Crystal; Space group; Theory; V/N [Å³ per atom]; lab value
Cs2RbVBr6; #225; r2SCAN+U+rVV10; 37.0; -
CaLa4Co; #11; r2SCAN meta-GGA; 34.6; -
MnSnWO6; #163; r2SCAN+U; 12.1; -
Tl9NpTe6; #87; r2SCAN+rVV10; 32.7; -
Sc2Rh; #140; r2SCAN meta-GGA; 20.0; -
Sc3Ni4Ga2; C2/m; r2SCAN meta-GGA; 15.4; -
Fe2RhPd; #123; r2SCAN meta-GGA; 13.7; -
C9H18AgClN6S3; R3c; r2SCAN+rVV10; 9.8; -
Sr2CuAu2; Immm; r2SCAN meta-GGA; 25.4; -
Cr2Pd9Pt; #123; r2SCAN meta-GGA; 14.8; -
Li2HgHfF8; #82; r2SCAN meta-GGA; 11.6; -
ZrFePt2; P4/mmm; r2SCAN meta-GGA; 15.7; -
Ag6InAl2; C2/c; r2SCAN meta-GGA; 17.4; -
HfAsH; #187; r2SCAN meta-GGA; 13.5; -
YSc2Rh3; #123; r2SCAN meta-GGA; 17.6; -
GdFeCl; P-3m1; r2SCAN+rVV10; 22.4; -
Ca2CeZrAs4; P2/m; r2SCAN meta-GGA; 24.8; -
NiSnF6·6H2O; #148; r2SCAN+U+rVV10; 10.1; -
Y3Ga5TiO14; #150; r2SCAN meta-GGA; 12.0; -
Tl2S; #146; r2SCAN+rVV10; 28.9; volume = 28.71 Å³/atom (diffraction)
SrAsO3; #1; r2SCAN meta-GGA; 16.8; -
LaGa; #221; r2SCAN meta-GGA; 26.9; -
Li7O2Cl3; #139; r2SCAN meta-GGA; 12.5; -
Ti4MnPd15; #123; r2SCAN meta-GGA; 14.8; -